DFT results

- weberite-type Ca2Sb2O7, substitutional S on the O site (S(O)) (2-fold site), 1 in 28: HISS computed widest band gap in the vicinity of the Fermi level 4.161 eV, computed energy of the lowest unoccupied state relative to the highest occupied state 4.161 eV; vs expt.: undoped Ca2Sb2O7 (Imma): band gap 3.6 eV (powder)
- BGe5N8 (P1), close pair: HISS (remark: doubtful: the moment doesn't fit the electron count, so bands are partly filled on this k-mesh) computed widest band gap in the vicinity of the Fermi level 2.451 eV, computed energy of the lowest unoccupied state relative to the highest occupied state 0.000 eV, net spin magnetization integrated over the cell 1 μB, largest atomic spin magnetic moment 0.662 μB
- β-Ga2Se3 (Cc), substitutional Ti on the Ga site (Ti(Ga)) (site 2 of 2), 1 in 12: hybrid DFT (HSE06) (remark: doubtful) computed widest band gap in the vicinity of the Fermi level 1.960 eV; vs expt.: undoped Ga2Se3 (β, Cc): band gap 1.96 eV (300 K, indirect, electroabsorption)
- stannite-type Cu2HgSiTe4, substitutional Cd on the Hg site (Cd(Hg)), 1 in 5: B1WC computed widest band gap in the vicinity of the Fermi level 1.142 eV, computed energy of the lowest unoccupied state relative to the highest occupied state 1.142 eV
- rhombohedral Pb2Sn2S3Se (R-3m): hybrid DFT (HSE06) computed widest band gap in the vicinity of the Fermi level 0.226 eV, computed energy of the lowest unoccupied state relative to the highest occupied state 0.226 eV
- orthorhombic MgAl2O4 (Cmcm), substitutional Ge on the Mg site (Ge(Mg)), 1 in 6: hybrid DFT (HSE06) computed widest band gap in the vicinity of the Fermi level 4.654 eV, computed energy of the lowest unoccupied state relative to the highest occupied state 4.654 eV
- M'-YTaO4, substitutional Sr on the Y site (Sr(Y)), 1 in 4: DFT (r2SCAN) computed widest band gap in the vicinity of the Fermi level 4.563 eV, computed energy of the lowest unoccupied state relative to the highest occupied state 0.000 eV; vs expt.: YTaO4 (P2/c): optical gap 5.1 eV (at an unstated temperature, from absorption and luminescence, on a powder)
- KInW2O8 (P-3m1), neutral H interstitial, 36-atom cell: DD-r²SCANH (remark: doubtful) computed widest band gap in the vicinity of the Fermi level 4.578 eV